Calculated properties

Nb4SbAsN2 (Pc); GGA-PBEsol; formation enthalpy: -0.66 eV per atom
GeSb2SeTe3, sheet, uniaxially strained by -0.5% along a shortest lattice vector; DFT-LDA (remark: doubtful: the k-points may have missed a band edge, or a crossing of bands); VBM depth below vacuum: 5.22 eV
Zr3Mn3Bi2 (R32), spins ferromagnetic; r²SCAN; density of states within about 0.4 eV of the Fermi energy: 0.799 states/eV per atom; spin polarisation of the electronic states near the Fermi level: 1.51 %; largest atomic spin magnetic moment: 3.555 μ_B
ordered Sn0.5Ge0.5 (C2/m, no. 12), +4.5% biaxial (010) strain at constant perpendicular cell length; GGA-PBE (remark: doubtful); average Fermi velocity: 7.787 10⁵ m/s
wurtzite magnesium telluride, (10-10)-plane biaxial strain: +3%; GGA-PBEsol; me*: 0.16 m0
SrAl2HfO6 (Imm2, no. 44), uniaxially strained by -1.5% along [100]; GGA-PBE; energy difference ΔE with respect to the unstrained lattice: 2.015 meV atom⁻¹; stress along the uniaxial loading direction (positive for tension): -3.881 GPa
NbSiCSn (Pmm2, no. 25); GGA-PBE; V/N: 17.4 Å³ per atom
W2Mn3Si (P63/mmc, no. 194), AFM, alternating (0001) planes; r²SCAN (remark: doubtful: it includes the strain energy of another functional's geometry); energy referenced to the solution from a ferromagnetic initial guess: -17.99 meV per Mn atom
Au3PTe4 (I-42m, no. 121); r²SCAN; V/N: 29.6 Å³ per atom
Sr2NbTiO6 (P4/mmm, no. 123); GGA-PBEsol; V/N: 12.4 Å³ per atom
PbWN2Se2 (P4mm, no. 99); PBE+D3(BJ); crystallographic density Dx: 8.111 g/cm^3; mean nearest-neighbour distance: 2.287 Å; cell parameter a: 3.909 Å; c: 7.733 Å; mean distance d_avg of the 4 nearest atoms from the Pb site: 2.473 Å
TaVMoSi6 (P2, no. 3); AM05; density of states within about 0.2 eV of the Fermi energy: 0.406 states/eV per atom
CaHfCd2Sn4 (P4/mmm, no. 123); PET-OMAD-S (machine-learned potential); GH: 23.10 GPa; Young's modulus E in the Hill approximation: 61.58 GPa; C11: 77.95 GPa; C12: 56.94 GPa; C13: 45.15 GPa; C33: 102.6 GPa
InGaS3 (R32, no. 155); GGA-PBE; V/N: 20.8 Å³ per atom
TaWC (P3m1, no. 156); r²SCAN; bulk modulus B0: 300 GPa
WMo (Cmmm), +1% biaxial strain in the (010) plane; GGA-PBE; V/N: 16.2 Å³ per atom
InGa2SbAs2 (P3m1, no. 156); PET-OMAD-S (machine-learned potential); V/N: 26.5 Å³ per atom
Li6Hf2S7 (C2/c, no. 15); GGA-PBE; mean distance d_avg of the 6 nearest atoms from the S site: 2.565 Å
perovskite barium metastannate; PBEsol0; calculated Eg (direct): 3.074 eV [measured: smallest direct gap = 3.57 eV (cubic perovskite, single crystal, 300 K, STEM-EELS)]
LiAuCl2 (P3m1, no. 156); WC+SOC; me*: 0.34 m0
Cu3TaAs2I2 (Cmm2); PET-MAD-S 1.6 (machine-learned potential); V/N: 25.3 Å³ per atom
Ga3Al2Sb3Bi2 (R3m, no. 160), (0001)-plane biaxial strain: -1%; PET-OMat-S (machine-learned potential); V/N: 31.0 Å³ per atom
dicalcium nitride hydride (P-3m1, no. 164), +3% [11-20]/[1-100] shear strain; GGA-PBE; energy difference ΔE with respect to the unstrained lattice: 2.027 meV atom⁻¹; τ: 1.308 GPa
ScTaNi2Ga2 (Pmc21); r2SCAN+rVV10 (remark: doubtful: it includes the strain energy of another functional's geometry); formation enthalpy: -0.51 eV per atom